compound, space group, system, method, result, experiment
SrCaF4, R-3m, -, GGA-PBEsol, length of lattice vector a 3.961 Å; length of lattice vector c 19.32 Å; density 3.866 g/cc; average distance from each atom to its closest neighbor 2.375 Å; min. Ca–1NN distance 2.332 Å; distance from Ca to its farthest first-shell neighbor 2.400 Å, -
Zn₃S₂Se, No. 119, -, GGA-PBEsol, length of lattice vector a 3.854 Å; length of lattice vector c 16.34 Å; density 4.642 g/cc; average distance from each atom to its closest neighbor 2.346 Å, -
ZrMoS₄, -, free-standing 2D crystal, GGA-PBEsol, length of lattice vector a 3.301 Å; cell parameter along the b axis 5.842 Å; average distance from each atom to its closest neighbor 2.437 Å; vertical distance between the top and bottom atoms 3.183 Å, -
SnSTe, No. 156, +1% uniaxial strain parallel to [0001], r2SCAN+D3(BJ), length of lattice vector a 3.880 Å; length of lattice vector c 25.32 Å; density 5.600 g/cc; average distance from each atom to its closest neighbor 2.748 Å; min. S–1NN distance 2.630 Å; distance from S to its farthest first-shell neighbor 2.650 Å, -
Pd₄Au₃Ag₂Sn₃, No. 164, biaxially strained by +2.4% in the (112̄0) plane, r²SCAN, length of lattice vector a 4.681 Å; length of lattice vector c 11.69 Å; density 12.21 g/cc; average distance from each atom to its closest neighbor 2.764 Å; min. Ag–1NN distance 2.795 Å; distance from Ag to its farthest first-shell neighbor 3.342 Å, -
Ge₅C₇, No. 8, at 6 GPa, r²SCAN, length of lattice vector a 13.17 Å; cell parameter along the b axis 2.843 Å; length of lattice vector c 7.608 Å; density 5.318 g/cc; average distance from each atom to its closest neighbor 1.736 Å; min. C–1NN distance 1.337 Å, -
NbTi3Si3Ge, Pm, -1% uniaxial strain along [100], GGA-PBEsol, length of lattice vector a 4.363 Å; cell parameter along the b axis 3.586 Å; length of lattice vector c 7.558 Å; density 5.527 g/cc; average distance from each atom to its closest neighbor 2.584 Å; min. Ti–1NN distance 2.527 Å, -
TaCr₆Sn₂Ge₄, No. 191, -, GGA-PBE, length of lattice vector a 5.063 Å; length of lattice vector c 8.784 Å, -
Cs₂LiCr₃F₁₂, No. 166, -, PBE+U, length of lattice vector a 7.395 Å; length of lattice vector c 18.22 Å, -
CdCr₃Ni₈O₁₆, No. 115, -, PBE+U, length of lattice vector a 5.948 Å; length of lattice vector c 8.515 Å, -
CsK₂Cr₂F₉, No. 190, -, PBE+U, length of lattice vector a 6.162 Å; length of lattice vector c 14.92 Å, -
Al₂B₃N₅, No. 160, +3% uniaxial strain parallel to [0001], GGA-PBEsol, length of lattice vector a 2.773 Å; length of lattice vector c 35.33 Å; density 3.312 g/cc; average distance from each atom to its closest neighbor 1.645 Å; min. B–1NN distance 1.550 Å; distance from B to its farthest first-shell neighbor 1.693 Å, -
rock-salt BaSe, No. 225, -, GGA-PBE, length of lattice vector a 6.671 Å; density 4.839 g/cc; average distance from each atom to its closest neighbor 3.336 Å; min. Se–1NN distance 3.336 Å; distance from Se to its farthest first-shell neighbor 3.336 Å, "a = 6.59 Å (powder, X-ray diffraction), density 5.02 g/cm³ (B1)"
Hg₂ClI, No. 107, +3% uniaxial strain parallel to [110], r2SCAN+D3(BJ), length of lattice vector a 4.826 Å; length of lattice vector c 11.29 Å; density 7.121 g/cc; average distance from each atom to its closest neighbor 2.559 Å; min. I–1NN distance 2.717 Å; distance from I to its farthest first-shell neighbor 2.717 Å, -
Ba₂FeNbO₆, No. 123, magnetic moments reversed on every other (001) plane, GGA-PBE, length of lattice vector a 4.029 Å; length of lattice vector c 8.434 Å; density 6.299 g/cc; average distance from each atom to its closest neighbor 2.158 Å, -
MoReS₄, No. 164, -, PBE+D3(BJ), length of lattice vector a 3.147 Å; length of lattice vector c 23.85 Å; density 6.663 g/cc; average distance from each atom to its closest neighbor 2.395 Å, -